Calculated properties

PET-OMat-S (machine-learned potential) run on Ca4SbBr5 (space group C2/m, no. 12), [010] axis strained uniaxially by +1.5% finished: atomic volume = 34.9 Å³ per atom
BEEF-vdW run on LiHgPS4 (space group I-4, no. 82) finished: theoretical energy gap = 2.18 eV
PBEsol run on Au3Ni5 (space group I-4m2, no. 119) finished: atomic volume = 12.9 Å³ per atom
BEEF-vdW run on KRhF6 (space group R-3, no. 148) finished: E_f = -1.98 eV/atom
r2SCAN run on K4HgP2 (space group R-3m, no. 166), (11-20) in-plane biaxial strain of +0.5% finished: unit cell dimension c = 27.27 Å, mass density = 2.759 g/cm3, average nearest-neighbor distance = 2.919 Å, d_min(P–first shell) = 2.398 Å, maximum first-shell bond length around phosphorus = 2.398 Å, (11-20) out-of-plane strain = -0.300 % [experiment: unstrained K4HgP2 (R-3m): c = 26.977 Å (single crystal, single-crystal X-ray diffraction)]
PBEsol run on ZnMoN2 (space group P63mc, no. 186) finished: DOS within ~0.2 eV of E_F = 0.038 states/eV per atom
HSE06 run on B6As5Sb (space group Cm, no. 8) finished: d_min(As–first shell) = 2.026 Å, maximum first-shell bond length around arsenic = 2.117 Å
TASK run on HgInBr4 (space group P-1, no. 2), in the HgGaBr4 lattice finished: theoretical smallest direct gap = 3.302 eV
PBEsol run on CoAg2Al2 (space group R3m, no. 160), ferromagnetic order finished: magnetic moment = 0.19 μ_B/atom
PET-OMAD-S (machine-learned potential) run on Pd7Ge (space group Fm-3m) finished: arithmetic mean of the Voigt and Reuss shear moduli = 39.35 GPa, Hill-averaged Young's modulus = 110.2 GPa, elastic stiffness constant C11 = 207.6 GPa, elastic stiffness constant C12 = 170.8 GPa, elastic stiffness constant C44 = 65.08 GPa, VRH Poisson's ratio = 0.400
PBEsol run on Ti3TaZn2C2 (space group P3m1, no. 156) (remark: without LO-TO splitting) finished: top zone-centre optical mode = 688 1/cm
PBEsol run on WCo3Si5 (space group I-4m2, no. 119) finished: bulk modulus B_0 = 206 GPa
PBEsol run on Ag8Ni (space group I4/mmm, no. 139), (001) in-plane biaxial strain of +1.5% finished: DOS within ~0.2 eV of E_F = 0.333 states/eV per atom, E_strain = 1.678 meV per atom, direction-averaged in-plane stress σ_ip (positive for tension) = 1.206 GPa
PBEsol run on Cs2MgSi (space group Cmcm, no. 63) finished: mass density = 3.293 g/cm3, average nearest-neighbor distance = 3.229 Å, unit-cell parameter a = 11.53 Å, length of lattice vector b = 8.472 Å, unit cell dimension c = 6.573 Å, ⟨d⟩ from the Mg site to its 2 NNs = 2.585 Å
r²SCAN+D3(BJ) run on C11H12FIN4O3 (space group P1, no. 1) finished: effective mass of electrons = 1.86 m_e
r2SCAN run on ordered Mg0.75Zn0.25S (space group P-43m, no. 215) finished: E_f = -1.48 eV/atom